HSE06 hybrid DFT gives KNa2H2F [#38] (remark: doubtful: it includes the strain energy of another functional's geometry) a formation energy of -1.04 eV/atom.
optPBE-vdW gives ZrAuAgZn [Imm2] a density of states within about 0.4 eV of the Fermi level of 0.440 states/eV per atom.
DFT (PBEsol) predicts that Na2LiAu3C6 [R32] has a volume of 19.3 Å³/atom.
r2SCAN meta-GGA gives KGaF3 [#2] a highest zone-centre vibration of the computed cell of 592.4 cm⁻¹.
r²SCANh gives RbTlPb2Cl6 [#146] (using the KTlPb2Cl6 cell parameters) a calculated smallest direct gap of 3.884 eV.
DFT (PBEsol) predicts that AgCd2InS4 [#121] has a mean electron effective mass of 0.09 m_e.
SOGGA11 predicts that Ti3Ir2NiGa2Al [#38] has a volume of 15.3 Å³/atom.
r2SCAN meta-GGA predicts that InAl2N3 [I-4m2] (+1% biaxial strain in the (001) plane, other dimensions held) has an energy relative to the unstrained cell of 2.746 meV/atom and a mean in-plane stress, positive in tension of 3.922 GPa.
PET-OMat-S (machine-learned potential) gives Ba2Ir2Zn [#71] a formation energy of -0.19 eV/atom.
PET-OMat-S (machine-learned potential) predicts that Ba2SrRuO6 [#87] (remark: not the ground state) has a volume of 16.0 Å³/atom.
DFT (PBEsol) predicts that PtNi2Co3 [#123] has a density of states within about 0.2 eV of the Fermi level of 1.272 states/eV per atom, a spin polarisation near the Fermi level of -74.44 % and a largest spin moment on one atom of 1.716 μB.
DFT-LDA gives SrIrGe2 [#166] a volume of 20.3 Å³/atom.
HSE06 hybrid DFT gives AlGe2Sb [I-42d] (-0.8% biaxial strain in the (001) plane) (remark: without LO-TO splitting) a highest zone-center phonon frequency of 378 cm-1.
DFT (PBEsol) predicts that MgHfF6 [#225] has a volume of 15.8 Å³/atom.
PET-MAD-S 1.6+D3(BJ) (machine-learned potential) gives 1T-HfSe2 [P-3m1] (+1.6% uniaxial strain along [1-100]) an energy relative to the unstrained cell of 2.088 meV/atom and a uniaxial stress, positive in tension of 1.684 GPa.
DFT-LDA predicts that La2PbTiO6 [#148] (remark: doubtful: it includes the strain energy of another functional's geometry) has a formation energy of -3.08 eV/atom.
rMS-RPBEl gives Ga2O3 [#148] (external pressure of 6 GPa) a volume of 10.1 Å³/atom. In experiments on Ga2O3 (C2/m) at ambient pressure, the volume is 10.44 Å³/atom (273 K, diffraction).
DFT (PBEsol) gives KZn2AlO4 [#121] a static dielectric constant of 8.3.
r2SCAN meta-GGA gives TaVB4 [#191] (1/1 SL) a density of states within about 0.4 eV of the Fermi level of 0.377 states/eV per atom, a Drude plasma energy (mean over directions) of 6.623 eV, a Drude plasma energy (in the basal plane) of 6.771 eV, a Drude plasma energy (along c) of 6.316 eV, a resistivity times mean free path, ρλ (mean over directions) of 7.186 10⁻¹⁶ Ω m² and a resistivity times mean free path, ρλ (in the basal plane) of 6.879 10⁻¹⁶ Ω m².
HSE06+D3(BJ) gives Se4O9 [#148] (under biaxial strain of -1% in the (0001) plane) a volume of 12.0 Å³/atom.
r2SCAN meta-GGA predicts that Ga4Te3Se3 [P1] has a lattice constant a of 7.020 Å, a lattice constant b of 7.044 Å, a lattice constant c of 7.056 Å, a density of 5.155 g/cm³, a mean distance to the nearest neighbour of 2.455 Å and a shortest distance from Ga to its first shell of neighbours of 2.347 Å.
PET-OMAD-S (machine-learned potential) gives Ca2AuSi [#225] a formation energy of -0.54 eV/atom.
vdW-DF-C09 gives 2H-BaNiO3 [#194] (under biaxial strain of -0.75% in the (10-10) plane) an energy relative to the unstrained cell of 1.155 meV/atom and a mean in-plane stress, positive in tension of -1.819 GPa.
r2SCAN meta-GGA gives BeZn2Se3 [#156] a volume of 20.9 Å³/atom.